First-principles data

InB5Al2N8 [No. 119]; HSE06@PBE; calculated smallest direct gap: 4.422 eV
Sr2BiTaO6 [Pmm2]; DFT-HSE06; calculated smallest direct gap: 3.132 eV
vacancy-ordered double perovskite Rb2PtBr6, in the unit cell of K2PtBr6; HSE06@PBE; calculated smallest direct gap: 2.191 eV
tetragonal rutile SnO2, (001) plane strained biaxially by -2%; WC; calculated smallest direct gap: 0.704 eV [observed: unstrained SnO2 (P42/mnm): band gap = 3.59 eV]
GaAl3P3As [No. 8]; GLLB-SC; calculated smallest direct gap: 2.786 eV
Ag2KInF6 [Fm-3m]; DFT-r2SCAN; calculated smallest direct gap: 3.180 eV
WMoSSe3 [No. 8], [010]–[100] shear strain: +3.6%; DFT-PBE (remark: doubtful: the k-points may have missed a band edge, or a crossing of bands); calculated smallest direct gap: 1.273 eV
GaBN2 [P3m1], -0.8% biaxial strain in the (0001) plane; HSE06@PBE; calculated smallest direct gap: 4.336 eV
ordered Cd0.5Zn0.5S [No. 160]; HSE06+D3(BJ); calculated smallest direct gap: 2.361 eV
HCl [No. 107], 2 GPa; DFT-r2SCAN; calculated smallest direct gap: 5.984 eV
galena (PbS) [No. 225], +0.75% strain applied along the [001] axis; GW (G₀W₀@PBE); calculated smallest direct gap: 0.648 eV [observed: unstrained PbS (rocksalt, Fm-3m): smallest direct gap = 0.41 eV (300 K)]
CdInAlO4 (cadmium indium aluminum oxide) [No. 160], (0001) plane strained biaxially by -0.75%; DFT-PBEsol; calculated smallest direct gap: 1.060 eV
wurtzite LiCl, -0.8% strain applied along the [0001] axis; PBE0; calculated smallest direct gap: 8.014 eV [observed: unstrained LiCl (NaCl structure, Fm-3m): band gap = 9.4 eV]
Na3LiCl3I [No. 160]; DFT-PBE; calculated smallest direct gap: 2.880 eV
CdS [P63mc], +1% biaxial strain in the (10-10) plane; DFT-HSE06; calculated smallest direct gap: 2.031 eV [observed: unstrained CdS (sphalerite, F-43m): band gap = 2.42 eV (298 K)]
ordered MgSe0.75S0.25 [No. 221], [001]–[110] shear strain: +2.4%; DFT-PBEsol; calculated smallest direct gap: 1.846 eV
Ba2In2O5 [Ima2], -0.75% uniaxial strain along [100]; HSE06@PBE; calculated smallest direct gap: 2.284 eV [observed: Ba2In2O5 (Ima2): optical gap = 2.94 eV (at an unstated temperature, by diffuse reflectance spectroscopy, on a polycrystal)]
Ba2NBr [No. 166]; PBE+D3(BJ); calculated smallest direct gap: 1.053 eV
LiYS2 [R-3m]; DFT-PBEsol; calculated smallest direct gap: 2.808 eV
Pb6SSe5 [No. 12]; HSEsol; calculated smallest direct gap: 0.820 eV
SnZnO2 [P4mm], at 2 GPa; HSEsol; calculated smallest direct gap: 1.706 eV
WMoS4 [P-6m2]; DFT-HSE06; calculated smallest direct gap: 1.999 eV [observed: WMoS4 (alloy, P63/mmc): smallest direct gap = 1.85 eV (photoluminescence)]
ordered Hf0.5Zr0.5Se2 [No. 7], in the unit cell of HfVSe4; HSE03; calculated smallest direct gap: 1.031 eV
Na2TaNbO6 (sodium tantalum niobium oxide) [No. 146], (0001) plane strained biaxially by -0.75%; AM05; calculated smallest direct gap: 4.283 eV
ReO3-type WO3; GW (G₀W₀@PBE); calculated smallest direct gap: 2.098 eV [observed: WO3 (P21/c): smallest direct gap = 3.5 eV (direct optical gap, photoelectrochemical)]
LiNbWO6 (lithium niobium tungsten oxide) [No. 146]; mBJ; calculated smallest direct gap: 3.574 eV
ZrOSe [No. 216]; HSE06@PBE; calculated smallest direct gap: 2.592 eV
GeSi2O6 [No. 21], in the unit cell of SnSi2O6; DFT-PBE; calculated smallest direct gap: 3.518 eV
Ta2O5 (tantalum oxide) [No. 59]; DFT-HSE06; calculated smallest direct gap: 4.366 eV [observed: Ta2O5 (Amm2): band gap = 4.0 eV (powder, diffuse reflectance)]
alpha-ScHO2 [No. 62]; DFT (LDA); calculated smallest direct gap: 4.627 eV
ScInO3 (scandium indium oxide) [No. 155]; DFT-PBE; calculated smallest direct gap: 3.194 eV
YPdTlO4 [I4mm]; DFT-r2SCAN (remark: doubtful: the gap is so narrow that the bands may be crossed or inverted); calculated smallest direct gap: 0.750 eV